Simulation summary

At the r²SCAN+D3(BJ)-ATM level, MnP-type PtGe in Pnma (biaxially strained by -1.5% in the (001) plane) shows a mean atomic volume of 16.0 Å^3/atom. In the lab, unstrained PtGe (Pnma) shows a volume of 16.14 Å³/atom (diffraction).
At the DFT-r2SCAN level, Ge$_{4}$Sn$_{2}$SiC in Pm shows a formation energy from the elements of 0.41 eV atom⁻¹.
At the PET-OMat-S (machine-learned potential) level, W$_{2}$N in Pmmn shows a formation energy from the elements of -0.17 eV atom⁻¹. When W2N (face-centred cubic, Fm-3m) is measured, the formation enthalpy is -17.2 kcal/mol.
According to PET-MAD-S 1.6 (machine-learned potential), CsHF in C2/m has a Voigt–Reuss–Hill shear modulus of 5.62 GPa, an isotropic Young's modulus in the Voigt–Reuss–Hill (VRH) scheme of 14.92 GPa, a Poisson's ratio (Voigt–Reuss–Hill average) of 0.328, a polycrystalline longitudinal sound velocity of 2.438 km/s, a speed of sound (shear waves, polycrystal) of 1.234 km/s and a Debye characteristic temperature from elastic data of 144.9 K.